Simulation summary

formula & space group & case & theory & volume [Å³/atom] & experiment \\
\hline
WRu$_{2}$Si & P4/mmm, No. 123 & - & BEEF-vdW & 13.8 & - \\
HfHgSe$_{2}$ & R$\bar{3}$m, No. 166 & - & optB88-vdW & 30.4 & - \\
rock-salt CdO & - & -0.75% biaxial strain in the (110) plane & rev-vdW-DF2 & 13.4 & unstrained CdO (Fm-3m): volume = 12.94 Å³/atom (diffraction) \\
PbSnS2 & Amm2 & - & rVV10 & 26.1 & - \\
Ta$_{4}$GaC$_{2}$P & P$\bar{6}$m2, No. 187 & - & MACE-MPA-0 (machine-learned potential) & 13.8 & - \\
tetragonal SnTiGe₂Te₂ & P4mm & +1.2% uniaxial deformation along [001] & HSE06 & 22.4 & - \\
MgTe & R-3m & - & PET-OMAD-S+D3(BJ) (machine-learned potential) & 29.9 & MgTe (P63mc): volume = 32.42 Å³/atom (diffraction) \\
Au$_{3}$Cu & P4/mmm, No. 123 & - & rev-vdW-DF2 & 16.1 & Au3Cu (Pm-3m): volume = 15.76 Å³/atom (diffraction) \\
LaHCl$_{2}$ & P6$_{3}$/mmc, No. 194 & - & HSE06+D3(BJ) & 21.6 & - \\
GeSi2 & P-3m1 & - & GFN1-xTB (tight binding) & 22.8 & - \\
Y2AsO2 & I4/mmm & - & LDA & 17.1 & - \\
BaIn$_{2}$O$_{4}$ & Fd$\bar{3}$m, No. 227 & - & MACE-MPA-0 (machine-learned potential) & 17.0 & BaIn2O4 (P21/c): volume = 14.68 Å³/atom (diffraction) \\